Calculations on AlCuTi [F-43m, No. 216] with SevenNet-0 (machine-learned potential) yield a lowest optical phonon at the zone centre (negative if imaginary) of 264.2 cm⁻¹.
Calculations on ZnTe [F-43m] (-0.8% biaxial strain in the (001) plane) with revPBE yield a volume of 30 Å³ per atom. Experimentally, unstrained ZnTe (F-43m) has a volume of 28.08 Å³/atom (diffraction).
With PET-OMat-S (machine-learned potential), we obtain for TiTaRe2 [P4mm] a shear modulus (Hill average) of 105.6 GPa, a Young's modulus (Hill average) of 276.4 GPa, an elastic constant C11 of 386.9 GPa, an elastic constant C12 of 175.8 GPa, an elastic constant C13 of 179.2 GPa and an elastic constant C33 of 336.8 GPa.
With PBEsol+D3(BJ), we obtain for hexagonal close-packed Zn ((0001) plane strained biaxially by +1.2%) a volume of 14 Å³ per atom. Experimentally, unstrained Zn (P63/mmc) has a volume of 15.21 Å³/atom (diffraction).
With DFT (PBEsol), we obtain for zinc-blende AlP [F-43m] (at 6 GPa) a hole mass (harmonic mean over directions) of 0.355 m_e, a shear modulus (Hill average) of 45.04 GPa, a Young's modulus (Hill average) of 119.0 GPa, an elastic constant C11 of 149.5 GPa and an elastic constant C12 of 91.26 GPa.
Calculations on LaRh2B2C [I4/mmm] with DFT (PBEsol) yield a formation energy of -0.6 eV per atom.
With DFT (PBEsol), we obtain for Na [Fm-3m, No. 225] a phonon-limited resistivity at 300 K of 3 μΩ cm. When Na (Im-3m) is measured, the resistivity is 4.76 μΩ cm (298 K).
With CHGNet 0.3.0 (machine-learned potential), we obtain for Si2GeSn [P-4m2, No. 115] ((001) plane strained biaxially by -2%) an energy relative to the unstrained cell of 2.919 meV/atom and a mean in-plane stress, positive in tension of -1.030 GPa.
With DFT (PBEsol), we obtain for TiN [Fm-3m] (on the lattice of TiC) a density of states within about 0.2 eV of the Fermi level of 0.441 states/eV per atom, a mean Fermi velocity of 6.832 10⁵ m/s, a shear modulus (Hill average) of 169.3 GPa, a Young's modulus (Hill average) of 407.2 GPa, an elastic constant C11 of 475.1 GPa and an elastic constant C12 of 105.0 GPa. In the lab, unstrained TiN (Fm-3m) shows a Young's modulus of 350 GPa. In the lab, unstrained TiN (cubic, Fm-3m) shows a shear modulus of 192 GPa, a C11 of 625 GPa and a C12 of 165 GPa.
Calculations on zinc blende SiGe [F-43m, No. 216] with PET-OMAD-S (machine-learned potential) yield a transverse speed of sound in a polycrystal of 3.432 km/s and an elastic Debye temperature of 409.8 K.
With DFT (PBEsol), we obtain for RuO2 [P42/mnm, No. 136] a resistivity from phonons at 300 K (in the basal plane) of 39.17 μΩ cm, a resistivity from phonons at 300 K (along c) of 40.54 μΩ cm, an electron-phonon coupling constant λ of 0.929 and an electrons' mean free path at 300 K of 4.366 nm. In experiments on RuO2 (P42/mnm), the resistivity is 36.1 μΩ cm (single crystal, 300 K) and the resistivity is 36 μΩ cm (along c, 295 K, AC four-probe).
Calculations on Al2PdLi [Fm-3m, No. 225] with PET-OMAD-S (machine-learned potential) yield a shear modulus (Hill average) of 45.42 GPa, a Young's modulus (Hill average) of 118.8 GPa, an elastic constant C11 of 123.4 GPa, an elastic constant C12 of 92.33 GPa, an elastic constant C44 of 89.63 GPa and a Poisson's ratio (Hill average) of 0.307.
With rSCAN, we obtain for CdAlInSe4 [I-4] (remark: doubtful: it includes the strain energy of another functional's geometry) a formation energy of -0.8 eV per atom.
Calculations on NaCl-type KH with PET-OMAD-S (machine-learned potential) yield a shear modulus (Hill average) of 10.78 GPa, a Young's modulus (Hill average) of 25.77 GPa, an elastic constant C11 of 30.99 GPa, an elastic constant C12 of 5.64 GPa, an elastic constant C44 of 9.67 GPa and a highest zone-centre vibration of the computed cell of 756.4 cm⁻¹.
With DFT (LDA), we obtain for Zn2CaP2 [P-3m1, No. 164] a calculated smallest direct gap of 1.009 eV.
Calculations on wurtzite BP with GW (G0W0@PBEsol) yield a calculated smallest direct gap of 3.589 eV. Experimentally, BP (F-43m) has a smallest direct gap of 4.25 eV (film, photo- and electroreflectance).